Computed values

crystal; space group; functional; result; lab value
SnHf2O6; No. 164; HSE06@PBE; calculated smallest direct gap 4.822 eV; -
3R-cuprous aluminate; -; HSEsol; calculated band gap 3.47 eV; -
FeB-type YNi; Pnma; PBEsol; "density of states within about 0.2 eV of the Fermi level 0.755 states/eV per atom; melting point 1348 K"; melting point 1343 K (polycrystal, time-temperature thermal analysis)
ordered Al0.25In0.75N; No. 221; LDA; "shear modulus (Hill average) 123.8 GPa; Young's modulus (Hill average) 308.9 GPa; elastic constant C11 326.9 GPa; elastic constant C12 142.2 GPa; elastic constant C44 150.7 GPa"; -